CoPd2Si6 in P-3m1; PBEsol; average volume per atom 14.6 Å³ per atom
NiPdAl2 in P21/m; SevenNet-0 (machine-learned potential); average volume per atom 13.5 Å³ per atom
ordered Zr0.5Ti2.5N2O3 in Cm, (001) biaxial strain, ε = +1%; PBE; average volume per atom 12.3 Å³ per atom
Eu3La4Pd3 in P63mc; PBE+U; average volume per atom 32.4 Å³ per atom
ordered Ba0.5Sr0.5TiO3 in Amm2; MACE-MPA-0 (machine-learned potential); average volume per atom 12.9 Å³ per atom
LaLuAl2O6 in Pmma, Pmma ordering, 33% unlike pairs; PBE; average volume per atom 10.6 Å³ per atom
InBN2 in R3m; LDA; average volume per atom 10.2 Å³ per atom
CoCu in P-6m2, (10-10) biaxial strain, ε = +1.6%; MEAM (force field); average volume per atom 11.8 Å³ per atom
Mo3ReS8 in Imm2, (010) biaxial strain, ε = +2%; r2SCAN+D3(BJ); average volume per atom 18.4 Å³ per atom
Li4MnCo3O8 in R-3m, (0001) biaxial strain, ε = -2%; PET-OMat-S (machine-learned potential); average volume per atom 8.1 Å³ per atom
alpha-quartz silicon(IV) oxide; MACE-MPA-0 (machine-learned potential); average volume per atom 13.4 Å³ per atom [experiment: volume 12.56 Å³/atom (diffraction)]
GaN (gallium mononitride) in R-3m; LAK; average volume per atom 12.5 Å³ per atom [experiment: GaN (P63mc): volume 11.52 Å³/atom (diffraction)]
ordered In0.75Al0.25N in P3m1; GFN1-xTB (tight binding); average volume per atom 16.1 Å³ per atom
CuGa in Pm-3m; PET-OMAD-S (machine-learned potential); average volume per atom 13.4 Å³ per atom
CrCuSeTe in P3m1, -1.6% [0001] uniaxial strain; MACE-MPA-0 (machine-learned potential); average volume per atom 19.8 Å³ per atom
klockmannite cupric selenide in P63/mmc, +2.4% [0001] uniaxial strain; PET-OMat-S (machine-learned potential); average volume per atom 20.8 Å³ per atom [experiment: unstrained CuSe (P63/mmc): volume 19.31 Å³/atom (diffraction)]